| Compound | Space group | Theory | Mean atomic volume [A^3/atom] | expt. |
|---|---|---|---|---|
| CrOCl | #59 | LDA | 14.6 | - |
| C15 Ir₂Y | - | r²SCAN | 17.9 | volume = 17.75 Å³/atom (diffraction) |